In the lab, the (110) surface of GaP (F-43m) shows an electron affinity of 3.74 eV ((110) face, photoemission ionisation energy less the band gap).
Q: What does PBEsol+D3(BJ) give for a GaP(110) slab (9.6 Å film)?
A: The electron affinity is 4.5 eV.

Q: What does PBE give for an Al2NP(11-20) slab [#156] (8.6 Å film)?
A: The electron affinity is 3.9 eV.

Q: What does LDA give for a two-dimensional (2D) nanosheet of ordered Cd0.5Mg0.25Zn0.25Cl2?
A: The electron affinity is 4.3 eV.

Q: What does PBE give for a (100) film of InGa2P2As (about 8 Å thick (on the ordered crystal's own axes), with Sb for the outermost As)?
A: The electron affinity is 3.8 eV.

Q: What does PBE give for a Si2CGe(100) slab [#31] (9.7 Å film)?
A: The electron affinity is 4.6 eV.

Experiment gives GeSe (Pnma) an electron affinity of 4.27 eV (ionisation energy less the band gap).
Q: What does PBE0@PBE give for a two-dimensional (2D) nanosheet of alpha-GeSe (3 layers)?
A: The electron affinity is 3.1 eV.

Task: estimate the LDA result for an ordered Ga0.5Al0.5As(100) slab [#31] (12.2 Å film).
Answer: electron affinity 4.4 eV

Task: estimate the HSE06@PBE result for a zinc-blende Si0.5Ge0.5(110) slab (4.0 Å film, hydrogen-capped).
Answer: electron affinity 2.5 eV

Experimentally, PbS (Fm-3m) has an electron affinity of 4.6 eV (300 K).
Q: What does PBE give for a B1 PbS(110) slab (8.5 Å film)?
A: The electron affinity is 3.2 eV.

Q: What does PBEsol give for neutral antisite zirconium on the hafnium sublattice (Zr_Hf) in a sheet of Hf2ZrS4Te2 (36-atom cell)?
A: The electron affinity is 5.1 eV.

Task: estimate the PBE0@PBE result for the (110) surface of cubic Cs3AlF6 [Fm-3m] (13.0 Å film).
Answer: electron affinity 0.9 eV

Q: What does LDA give for a monoclinic In2Ge2O7(110) slab (5.2 Å film)?
A: The electron affinity is 6.3 eV.

Task: estimate the HSE06@PBE result for the (100) surface of GeSiO4 [Cmmm] (12.1 Å film).
Answer: electron affinity 4.6 eV

Task: estimate the HSE06@PBE result for a two-dimensional (2D) nanosheet of Ge2Sb2Se5 [#164] (1 layer).
Answer: electron affinity 4.5 eV

Experimentally, the (110) surface of ZnSe (F-43m) has an electron affinity of 4.12 eV ((110) face, photoemission ionisation energy minus band gap).
Q: What does HSE06@PBE give for the (110) surface of zinc-blende ZnSe [F-43m] (6.1 Å film)?
A: The electron affinity is 3.6 eV.

Q: What does PBE+D3(BJ) give for a sheet of WMo3S8 [Cm] (1 layer)?
A: The electron affinity is 4.1 eV.

Experimentally, Na3Sb (hexagonal, P63/mmc) has an electron affinity of 2.5 eV (n-type).
Task: estimate the HSE06@PBE result for a hexagonal Na3Sb(0001) slab [#194] (9.5 Å film).
Answer: electron affinity 2.0 eV

Q: What does LDA give for the (100) surface of Pb5Se3Te2 [C2/m] (19.1 Å film)?
A: The electron affinity is 4.3 eV.

Task: estimate the LDA result for a two-dimensional (2D) nanosheet of ordered Sb2Se1.5Te1.5.
Answer: electron affinity 5.1 eV

Measurements on CaO (Fm-3m) find an electron affinity of 1 eV.
Task: estimate the PBE result for a CaO(001) slab (14.3 Å film).
Answer: electron affinity 1.1 eV

Task: estimate the HSE06 result for a PbSnSe2(11-20) slab [#166] (4.3 Å film).
Answer: electron affinity 3.2 eV

Q: What does PBEsol give for an ordered Mg0.5Zn0.5O(010) slab [#26] (11.2 Å film)?
A: The electron affinity is 3.4 eV.

Q: What does PBE+D3(BJ) give for a two-dimensional (2D) nanosheet of AgInCl4 [#12] (2 layers)?
A: The electron affinity is 4.7 eV.

Q: What does LDA give for an ordered PbZr0.5Ti0.5O3(010) slab [#38] (4.0 Å film)?
A: The electron affinity is 4.1 eV.